With PET-OMat-S+D3(BJ) (machine-learned potential), we obtain for Sc4GaAl2N7 (space group R3m) a bulk modulus of 219 GPa.
With PBEsol, we obtain for 4H-ZnS (space group P63mc) (-0.8% biaxial strain in the (0001) plane) a mean atomic volume of 19.0 Å3/atom. In experiments on unstrained ZnS (4-layer polytype, P63mc), the volume is 19.81 Å³/atom (diffraction).
With rigid-ion Morse (force field), we obtain for rutile (titanium dioxide) (biaxially strained by +1.5% in the (100) plane, cell otherwise fixed) a ΔE vs. the undeformed cell of 7.733 meV/atom and a mean biaxial stress (tension positive) of 7.630 GPa.
With PBE, we obtain for BaSr2Ru3O9 (space group Cmmm) (-1.5% biaxial strain in the (100) plane) (remark: doubtful) a largest single-site spin moment (m_max) of 1.269 μ_B.
Calculations on Al₃Pt (space group Pm3̄m) with MACE-MPA-0 (machine-learned potential) yield a vL (polycrystal) of 4.735 km s⁻¹, a transverse elastic wave velocity in the polycrystal of 1.824 km s⁻¹ and an elastic Debye temperature θD of 251.0 K.
Calculations on ordered Cd₀.₅Zn₀.₅Te (space group P3m1) with r2SCAN+D3(BJ) yield a mean atomic volume of 31.0 Å3/atom.
Calculations on AlBN2 (space group Pmc21) (+2% uniaxial strain along [100]) with GW (G₀W₀@PBE) yield a theoretical energy gap of 5.75 eV.
Calculations on InGaO3 (space group R3c) with PET-OMAD-S (machine-learned potential) yield an elastic stiffness coefficient c44 of 64.61 GPa.
With optB88-vdW, we obtain for α-tin monoxide (space group P4/nmm) a mean atomic volume of 19.1 Å3/atom. As measured, SnO (P4/nmm) has a volume of 17.46 Å³/atom (diffraction).
With PBEsol, we obtain for ScInO₃ (space group P6₃/mmc) a theoretical lowest direct band-gap energy E_dir of 2.303 eV.
With PBEsol, we obtain for cubic lithium bismuthide a hole effective mass (harmonic mean over directions) of 0.216 m_e, an isotropic shear modulus μ (Hill approximation) of 23.17 GPa, a Hill-averaged Young's modulus of 55.19 GPa, an elastic stiffness coefficient c11 of 41.44 GPa and an elastic stiffness coefficient c12 of 23.93 GPa.
With PBE, we obtain for hexagonal Laves phase Mn₂Co₃Ge a net magnetic moment μ of 1.89 μ_B/atom.
Calculations on B2 YAu (space group Pm3̄m) with PBEsol (remark: without LO-TO splitting) yield a top zone-centre optical mode of 105 cm⁻¹.
Calculations on ordered Cd₀.₂₅Zn₀.₇₅S₀.₅Se₀.₅ (space group Cmm2) (+2.4% biaxial strain parallel to (100)) with PBE yield a hole effective mass (harmonic mean over directions) of 0.267 m_e, a ΔE vs. the undeformed cell of 8.636 meV/atom and a mean biaxial stress (tension positive) of 2.540 GPa.
With PBEsol, we obtain for ordered LiTa₀.₅Nb₀.₅O₃ (space group R3) (+1% [0001] uniaxial strain) a mean transverse normal strain of -0.280 %.
With MACE-MPA-0 (machine-learned potential), we obtain for Au4InP (space group F-43m) a formation energy per atom of 0.25 eV/atom.